Crystal & Space group & Case & measured & Method & Remark & Result \\
\hline
Cd₅Rb & P6/mmm, No. 191 & - & - & DFT-PBEsol & - & density of states N(E) averaged over approximately EF ± 0.2 eV 0.424 states/eV per atom; modulus of rigidity (Hill average) 13.68 GPa; polycrystalline Young's modulus (Hill) 36.08 GPa; C11 42.32 GPa; C12 23.11 GPa; C13 24.68 GPa \\
silicon carbide & Imm2, No. 44 & biaxially strained by +3% in the (001) plane & - & DFT-r2SCAN & - & elastic strain energy 31.21 meV/atom; average in-plane stress (tensile positive) 14.15 GPa \\
Ag₂Ba₂S₄SeTeY₂ & Amm2, No. 38 & - & - & optB86b-vdW & doubtful: it includes the strain energy of another functional's geometry & ΔE_mix vs. Cmcm BaYAgS₂Se and Cmcm BaYAgS₂Te 5.814 meV/atom \\
NaZnP & P-6m2 & - & - & DFT-PBEsol & - & hole effective mass mh* harmonically averaged over directions 0.257 m_0; modulus of rigidity (Hill average) 22.99 GPa; polycrystalline Young's modulus (Hill) 59.09 GPa; C11 151.3 GPa; C12 54.01 GPa \\
Mg3Nb2O8 & R-3m & - & - & DFT-r2SCAN & doubtful & hole effective mass mh* harmonically averaged over directions 2.450 m_0 \\
HfSiTa & Fmmm, No. 69 & - & - & r²SCAN+SOC & - & density of states N(E) averaged over approximately EF ± 0.2 eV 0.545 states/eV per atom \\
NiPtRu₂ & Pmmm, No. 47 & - & - & PET-OMAD-S (machine-learned potential) & - & modulus of rigidity (Hill average) 140.1 GPa; polycrystalline Young's modulus (Hill) 361.4 GPa; Poisson's ratio νH in the Hill approximation 0.289; polycrystalline longitudinal sound velocity 5.719 km s⁻¹; polycrystalline transverse sound velocity 3.113 km s⁻¹; Debye temperature from elastic constants 438.7 K \\
Hg4ZnSe2Te3 & R3m & - & - & SG4 & - & atomic volume 30.9 Å³/atom \\
ScHfN2 & P63/mmc & - & - & DFT-HSE06 & without LO-TO splitting & ω_max(Γ) 630 1/cm \\
As₄Co₃Rh & Pm, No. 6 & - & - & optB88-vdW & - & atomic volume 14.5 Å³/atom \\
In4NP3 & R3m & +3% biaxial strain in the (0001) plane & - & BLYP & doubtful: the average over energy may be far from the value at the Fermi level itself, and can even change the other way & density of states N(E) averaged over approximately EF ± 0.2 eV 0.057 states/eV per atom \\
cubic rhenium trioxide & Pm-3m, No. 221 & +1% [111] uniaxial strain & unstrained ReO3 (Pm-3m): resistivity = 6.95 μΩ cm (300 K) & DFT-r2SCAN & - & room-temperature resistivity 6.1 micro-ohm cm \\
Au₂GeSiZn₄ & P-6m2, No. 187 & - & - & DFT-r2SCAN & - & ρ 9.229 g cm⁻³; average distance from each atom to its closest neighbor 2.589 Å; unit-cell edge length a 4.485 Å; c-axis lattice parameter 7.809 Å; ⟨d⟩ from the Au site to its 11 NNs 2.761 Å \\
Cu₂SSe₂Sn & Cmc2₁, No. 36 & - & - & optB88-vdW & - & atomic volume 23.6 Å³/atom \\
La2PtAu & R-3m & - & - & DFT-HSE06 & - & Debye temperature from elastic constants 162.5 K \\
AgAuBr₃Cl₂Cs₃ & I4mm, No. 107 & - & - & DFT (LDA) & - & CBM effective mass 0.34 m_0 \\